{"formula": "SiO2", "sg": "Pna21", "xc": "DFT-PBE", "lattice constant a [Å]": 5.137, "lattice constant b [Å]": 7.129, "lattice constant c [Å]": 5.097}
{"formula": "TaWSe4", "sg": "P-6m2", "case": "Se-site Sb (next to 3 W), under +0.5% of biaxial strain in the (0001) plane, 1 in 16", "xc": "PBE+D3(BJ)", "lattice constant a [Å]": 3.380, "lattice constant c [Å]": 12.34, "mean distance from the doped site to its 3 nearest neighbours [Å]": 2.740, "change in volume per atom [%]": -1.353}
{"formula": "ThGa2", "sg": "P6/mmm", "case": "Th-site Ta, 1 in 8", "xc": "DFT-r2SCAN", "lattice constant a [Å]": 4.222, "lattice constant c [Å]": 4.162, "mean distance from the doped site to its 12 nearest neighbours [Å]": 3.134, "change in volume per atom [%]": -3.497}
{"formula": "Ta3GeSi5", "case": "(001) film, about 13 Å thick ({0001} on the underlying hexagonal axes)", "xc": "DFT-PBE", "lattice constant a [Å]": 4.837, "lattice constant b [Å]": 8.392, "mean distance to the nearest neighbour [Å]": 2.576, "height between the outermost atoms [Å]": 11.48}
{"formula": "NaHTeO4", "sg": "P21/c", "case": "Na-site Hg, 1 in 4", "xc": "DFT-PBE", "lattice constant a [Å]": 5.616, "lattice constant b [Å]": 8.397, "lattice constant c [Å]": 9.453, "mean distance from the doped site to its 6 nearest neighbours [Å]": 2.463, "change in volume per atom [%]": 0.865}
{"formula": "InAlAsSb", "sg": "P3m1", "case": "In-site Sn, 1 in 9", "xc": "DFT-PBEsol", "lattice constant a [Å]": 4.335, "lattice constant c [Å]": 7.071, "mean distance from the doped site to its 4 nearest neighbours [Å]": 2.734, "change in volume per atom [%]": 0.555}
{"formula": "α-Zr", "sg": "P63/mmc", "case": "substitutional Hf dopant, 2.78% Hf", "xc": "DFT-r2SCAN", "lattice constant a [Å]": 3.244, "lattice constant c [Å]": 5.148, "mean distance from the doped site to its 12 nearest neighbours [Å]": 3.202, "change in volume per atom [%]": -0.204}
{"formula": "ordered HfS1.5Se0.5", "sg": "P3m1", "xc": "r²SCAN+D3(BJ)", "lattice constant a [Å]": 3.660, "lattice constant c [Å]": 11.93}
{"formula": "Nb2W2S7Se", "sg": "P3m1", "xc": "PBE+D3(BJ)", "lattice constant a [Å]": 3.236, "lattice constant c [Å]": 24.21}
{"formula": "orthorhombic InVO4", "xc": "DFT-PBE", "lattice constant a [Å]": 5.799, "lattice constant b [Å]": 8.703, "lattice constant c [Å]": 6.747, "density [g/cm³]": 4.482, "mean distance to the nearest neighbour [Å]": 1.795, "mean distance from V to its 4 nearest neighbours [Å]": 1.733, "expt.": "a = 5.758, b = 8.53, c = 6.587 Å (powder X-ray diffraction, on the paper's own axes); InVO4 (phase not stated): density 4.61 g/cm³ (crystalline phase)"}
{"formula": "Ti4MoN5", "sg": "C2/m", "case": "N-site C (next to 2 Mo and 4 Ti), 1 in 15", "xc": "DFT-PBEsol", "lattice constant a [Å]": 9.937, "lattice constant b [Å]": 2.976, "lattice constant c [Å]": 7.340, "mean distance from the doped site to its 6 nearest neighbours [Å]": 2.086, "change in volume per atom [%]": 0.391}
{"formula": "alpha-ZnCl2", "xc": "DFT-PBEsol", "lattice constant a [Å]": 5.520, "lattice constant c [Å]": 10.01, "density [g/cm³]": 2.967, "mean distance to the nearest neighbour [Å]": 2.267, "shortest distance between two atoms [Å]": 2.267, "expt.": "a = 5.4, c = 10.35 Å (α), density 2.91 g/cm³ (α)"}
{"formula": "KB3H3", "sg": "Fm-3m", "xc": "DFT-PBEsol", "lattice constant a [Å]": 8.690, "density [g/cm³]": 1.509, "mean distance to the nearest neighbour [Å]": 1.481, "mean distance from K to its 24 nearest neighbours [Å]": 3.150, "expt.": "a = 8.839 Å (diffraction)"}
{"formula": "MgSn5O6", "sg": "Pmm2", "xc": "PBE+D3(BJ)", "lattice constant a [Å]": 3.811, "lattice constant b [Å]": 11.61, "lattice constant c [Å]": 4.721, "density [g/cm³]": 5.673, "mean distance to the nearest neighbour [Å]": 2.149, "mean spacing of the layers [Å]": 4.721}
{"formula": "InSbSeTe2", "sg": "R3m", "xc": "PBE+D3(BJ)", "lattice constant a [Å]": 4.205, "lattice constant c [Å]": 57.19, "density [g/cm³]": 6.492, "mean distance to the nearest neighbour [Å]": 2.917, "mean spacing of the layers [Å]": 9.532}
{"formula": "YH3O3", "sg": "P63", "case": "Y-site La, 1 in 4", "xc": "DFT-PBEsol", "lattice constant a [Å]": 6.252, "lattice constant c [Å]": 3.578, "mean distance from the doped site to its 12 nearest neighbours [Å]": 2.568, "change in volume per atom [%]": 4.184}